Computed values

According to LDA, hexagonal MoSSe in P6_3mc (remark: without LO-TO splitting) has a maximum zone-center phonon frequency (no LO-TO splitting) of 443 cm^-1. In the lab, MoSSe (Janus 2H-type monolayer, P3m1) shows a highest zone-centre phonon of 444 cm⁻¹ (monolayer, 10 K, Raman). At the SevenNet-0 (machine-learned potential) level, orthorhombic AuAlZr2O6 in Pmm2 (remark: without LO-TO splitting) shows a maximum zone-center phonon frequency (no LO-TO splitting) of 887 cm^-1.